DFT results

YSb2O4Cl (space group #123)
functional: GGA-PBEsol
bulk modulus K: 87 GPa

hexagonal-diamond germanium (space group #194), +3% biaxial strain in the (11-20) plane
functional: rSCAN
V/N: 24.0 Å³/atom
experiment: unstrained Ge (Fd-3m): volume 22.64 Å³/atom (298 K, diffraction)

ZnMg4SeTe4 (space group #44)
functional: GGA-PBEsol
electron band mass: 0.16 m_e

1T-Sc2CCl2 (space group P-3m1)
functional: HSE06+D3(BJ)
calculated electronic band gap: 1.66 eV